First-principles data

Compound  Symmetry  Method  Volume per atom [Å³ per atom]  experimental value
Be4 N12 P6 S1  P1, #1  r²SCAN  11  -
O1 Se1 Zr1  P4/nmm, #129  r²SCAN  18  -
Th2Ru2SnC  Immm  r²SCAN  21  -
Au1 Lu1 O4  Cmmm, #65  r²SCAN+rVV10  13  -
Ca1 H4 Pt1  C2/c, #15  r²SCAN  11  -
Cu2 Li1 P2 Y1  P-3m1, #164  r²SCAN  15  -
Cd1 Cs1 O4 P1  P31c, #159  r²SCAN+rVV10  18  Cd1 Cs1 O4 P1 (P21): volume 17.27 Å³/atom (100 K, diffraction)
ZrSBr  Pmmn  rev-vdW-DF2  24  -
CsCl-type LiAu  -  r²SCAN  15  -
Ag2CrO4  Pnma  r²SCAN+U  14  volume 13.99 Å³/atom (diffraction)
Cs1 Sc1 Te3 Zn1  Cmcm, #63  r²SCAN+rVV10  33  -
Sn2SiO4  C2/c  r²SCAN+rVV10  16  -
B1 Ga1 Ir2  Amm2, #38  r²SCAN  12  -
Ge1 Se1 V1  P4/nmm, #129  r²SCAN  17  -
Cd1 Cu2 I4  I222, #23  optB86b-vdW  33  -
La7 Te8  Fm-3m, #225  r²SCAN+rVV10  36  -